DFT results

With RPA@r2SCAN, we obtain for La2MnCoSi6 [Amm2] a ΔE_f of -0.50 eV per atom.

With DFT (PBEsol), we obtain for monoclinic CsTlIn2I4 [P2/m] (uniaxial strain ∥ [010]: -1%) (remark: without LO-TO splitting) a top zone-centre optical mode of 82 cm⁻¹.

Calculations on orthorhombic Sr2Ni4Si3Ge [Amm2] with MACE-MPA-0 (machine-learned potential) yield a volume per atom of 17.2 Å^3/atom.

Calculations on monoclinic Li2MoOF5 [Cm] with AM05 yield a theoretical band-gap energy of 0.93 eV.

With DFT (PBEsol), we obtain for Pb3Hg3S4Se2 [P3m1] a ΔE_f of -0.25 eV per atom.

With MACE-MPA-0 (machine-learned potential), we obtain for orthorhombic Sc6InN7 [Immm] a VRH shear modulus G of 142.9 GPa, an E_VRH of 340.9 GPa, a VRH Poisson's ratio of 0.193, a v_L (polycrystal) of 8.754 km s⁻¹, a polycrystalline transverse sound velocity of 5.400 km s⁻¹ and a Debye temperature derived from elastic moduli of 781.6 K.

With SevenNet-0 (machine-learned potential), we obtain for tetragonal Sr2AlBiO6 [I4/m] a lowest zone-center optical phonon frequency (negative if imaginary) of -50.46 cm⁻¹.

With DFT (PBEsol), we obtain for tetragonal V2Cr3 [I4/mmm] ((110) biaxial strain, ε = -0.5%) (remark: without LO-TO splitting) a top zone-centre optical mode of 342 cm⁻¹.

With r2SCAN meta-GGA, we obtain for tetragonal Cd2InBi [P4/mmm] a length of lattice vector a of 4.868 Å, a unit-cell edge length c of 4.396 Å, a ρ_calc of 8.744 g/cm3, a mean nearest-neighbour distance of 3.280 Å and a mean separation ⟨d⟩ between cadmium and its 12 closest neighbors of 3.334 Å.

With TPSS, we obtain for rhombohedral MgGeN2 (magnesium germanium nitride) [R3m] (uniaxial strain ∥ [0001]: +1%) a theoretical band-gap energy of 0.23 eV. In the lab, MgGeN2 (Pna21) shows a band gap of 4.28 eV (film, optical transmittance).

Calculations on trigonal MoGe2C3 [P3m1] with DFT (PBEsol) yield an incompressibility of 196 GPa.

With r2SCAN meta-GGA, we obtain for ZnInAsSe [R3m] (+1% biaxial strain in the (0001) plane) a theoretical band-gap energy of 0.61 eV.

Calculations on rhombohedral LaZnAuAg [R3m] with HSE03 yield a theoretical band-gap energy of 0.00 eV.

With HSE06 hybrid DFT, we obtain for Zr3AgZn2 [P4/mmm] (-0.8% biaxial strain in the (001) plane) a theoretical band-gap energy of 0.00 eV.

Calculations on Hg2Cd3S4Se [R3m] (+1% biaxial strain in the (0001) plane) with Stillinger-Weber (force field) yield a lowest zone-center optical phonon frequency (negative if imaginary) of 38.50 cm⁻¹.

With r2SCAN+rVV10, we obtain for CaMnSe2O8 [C2/m] (on the lattice of CaMnS2O8) a magnetization M of 0.42 Bohr magnetons per atom.